1. β-sodium borohydride (P4₂/nmc, tetragonal): HSE06 isotropic shear modulus 10.3 GPa, isotropic Young's modulus 26.4 GPa, isotropic Poisson's ratio 0.281
2. gamma-CuI (F-43m): PBE+D3 energy of formation -0.05 eV/atom; vs observed: formation enthalpy = -67.8 kJ/mol (298.15 K)
3. tetragonal CoF₂ (cobalt(II) fluoride) (P4₂/mnm, tetragonal): r2SCANh bulk modulus 120 GPa; vs observed: bulk modulus = 102 GPa
4. monoclinic MgGa₂S₄ (magnesium thiogallate) (C2/c, monoclinic), r2SCAN-optimized structure: G₀W₀@r2SCAN theoretical band gap 3.83 eV
5. orthorhombic TiOCl (titanium(III) oxychloride) (Pmmn, orthorhombic): r2SCANh spin moment of Ti 0.67 μB
6. zircon-type lutetium phosphate (I4₁/amd, tetragonal): PBEsol, at 300 K with vibrations, on the crystal relaxed again in that volume 11.5 Å³/atom; vs observed: volume = 11.44 Å³/atom (298 K, diffraction)
7. kyawthuite (bismuth antimonate) (C2/c, monoclinic): PBE+D3 (remark: the highest of several in any direction) LO phonon at Γ 709 cm⁻¹
8. tetragonal ZnMn₂O₄ (zinc manganite) (I4₁/amd, tetragonal): BLYP volume 11.5 Å³/atom; vs observed: volume = 10.80 Å³/atom (diffraction)
9. CePt (Cmcm): PBEsol energy of formation -0.96 eV/atom; vs observed: formation enthalpy = -207.6 kJ/mol (298 K, high temperature calorimetry)
10. hexagonal hafnium diboride: SCAN bulk modulus 265 GPa; vs observed: bulk modulus = 282 GPa (powder, radial X-ray diffraction under pressure)
11. Ba6SbB3S12 (P21/c): RPBE (remark: it relaxed far from the starting structure) volume 28.2 Å³/atom; vs observed: volume = 25.59 Å³/atom (293 K, diffraction)
12. tetragonal LaAuSb₂ (P4/nmm, tetragonal): MS2 lattice constant a 4.429 Å, lattice constant c 10.422 Å; vs observed: a = 4.436, c = 10.432 Å (diffraction)
13. gray antimony (Sb): r2SCAN+rVV10 theoretical band gap 0.00 eV; vs observed: Sb (amorphous): band gap = 0.1 eV
14. NaYbP2S6 (P-1): rev-vdW-DF2 energy of formation -0.85 eV/atom
15. orthorhombic RbCuZrSe₃ (Cmcm, orthorhombic), after r2SCAN+rVV10 structural relaxation: DD-r2SCANH with spin-orbit coupling theoretical band gap 1.06 eV; vs observed: band gap = 0.95 eV (diffuse reflectance)
16. chalcopyrite cadmium germanium phosphide (I4̄2d, tetragonal), r2SCAN-optimized structure: r2SCANh theoretical band gap 1.74 eV; vs observed: band gap = 1.8 eV